| crystal | symmetry | system | functional | remark | result | lab value |
|---|---|---|---|---|---|---|
| CsNa2P | R3m | - | HSE | - | calculated E_g 0.6 eV | - |
| Mg5S2Te3 | I-4m2 | - | HSE | - | calculated E_g 3.1 eV | - |
| Cu2Au2Ag | C2/c | - | PET-OMat-S (machine-learned potential) | - | volume per atom 16 Å3/atom | - |
| Zr3WSi2 | Fmm2 | - | PET-OMAD-S (machine-learned potential) | - | formation energy -0.7 eV atom⁻¹ | - |
| SrPbF6 | R-3 | fixed SrSnF6 cell | SevenNet-l3i5 (machine-learned potential) | without LO-TO splitting | ω_max(Γ) 496 cm⁻¹ | - |
| TiRhAs | P-62m | - | PET-OMat-S (machine-learned potential) | - | modulus of rigidity (Hill average) 56.83 GPa; Young's modulus (Voigt–Reuss–Hill average) 153.8 GPa; second-order elastic constant C11 254.7 GPa; second-order elastic constant C12 139.9 GPa; second-order elastic constant C13 144.9 GPa; second-order elastic constant C33 213.3 GPa | - |
| AgTl2AlF6 | Fm-3m | - | HISS | - | calculated E_g 5.7 eV | - |
| SrAg2GaAl | Imm2 | - | r²SCAN | - | calculated E_g 0.0 eV | - |
| CdZn4Se4Te | Imm2 | - | HSE | - | calculated smallest direct gap 1.619 eV | - |
| BiTeF | P6_3mc | biaxially strained by -1% in the (0001) plane | HSE | - | calculated smallest direct gap 2.219 eV; energy relative to the unstrained structure 1.467 meV atom⁻¹; average in-plane stress (σ_xx + σ_yy)/2 (tensile > 0) -0.823 GPa | - |
| MgPb2I6 | C2/m | +3% uniaxial strain parallel to [010] | r2SCAN+D3(BJ) | - | softest optical mode frequency at q = 0 (negative if unstable) 15.40 cm⁻¹ | - |
| Ni2SiO4 spinel | - | +3% biaxial (111) strain at constant perpendicular cell length | HSE | without LO-TO splitting | ω_max(Γ) 794 cm⁻¹ | unstrained Ni2SiO4 (Fd-3m): highest zone-centre phonon 848 cm⁻¹ (Raman) |
| Cs3La3Te2S4 | P1 | - | GGA-PBEsol | - | highest Gamma-point phonon wavenumber of the calculated cell 225.8 cm⁻¹; formation energy referenced to the R3m phases of CsLaTe2 and CsLaS2 28.01 meV atom⁻¹ | - |
| CsRbTeF6 | P3 | - | r2SCAN+SOC | - | volume per atom 19 Å3/atom | - |
| HfPtPdAu | I-4m2 | - | AM05 | - | density of states within about 0.2 eV of the Fermi energy 0.282 states/eV per atom; average band velocity magnitude at E_F 6.685 10⁵ m/s | - |
| MgTi2Cr | P4/mmm | - | r²SCAN | - | crystallographic density D_x 4.253 g/cm3; average nearest-neighbor distance 2.699 Å; lattice parameter a 3.071 Å; lattice parameter c 7.121 Å; average Cr-site bond length (8 nearest neighbors) 2.574 Å | - |
| BaO4 | C2/c | - | GGA-PBEsol | - | density of states within about 0.4 eV of the Fermi energy 1.069 states/eV per atom; modulus of rigidity (Hill average) 14.34 GPa; Young's modulus (Voigt–Reuss–Hill average) 39.56 GPa; ν (Hill average) 0.380; longitudinal sound velocity v_l (polycrystalline) 3.894 km s⁻¹; S-wave velocity of the polycrystalline material 1.715 km s⁻¹ | - |
| Ti2PtNiGe2 | R3m | +2% uniaxial strain parallel to [0001] | DD-r2SCANH | - | calculated smallest direct gap 1.524 eV | - |
| K2GeBr4 | C2/m | +1% biaxial strain in the (001) plane, other dimensions held | r²SCAN | - | energy relative to the unstrained structure 0.770 meV atom⁻¹; average in-plane stress (σ_xx + σ_yy)/2 (tensile > 0) 0.377 GPa | - |
| NaH2N | Pmmn | - | GGA-PBEsol | - | volume per atom 9 Å3/atom | NaH2N (Fddd): volume 11.79 Å³/atom (diffraction) |
| HfSnS2Te2 | P3m1 | - | rVV10 | - | bulk modulus 32 GPa | - |
| Ca2NiPtGa | Cm | - | r²SCAN | - | crystallographic density D_x 6.657 g/cm3; average nearest-neighbor distance 2.678 Å; mean nearest-neighbour (NN) distance of nickel for a coordination number of 10 2.852 Å; mean nearest-neighbour (NN) distance of platinum for a coordination number of 10 2.872 Å | - |
| Be2Si2BiSb3 | C2 | - | HSE | - | calculated E_g 0.9 eV | - |
| VRuFe4 | F-43m | fixed TaRuFe4 cell | TPSS | doubtful | magnetic moment 1.3 Bohr magnetons per atom | - |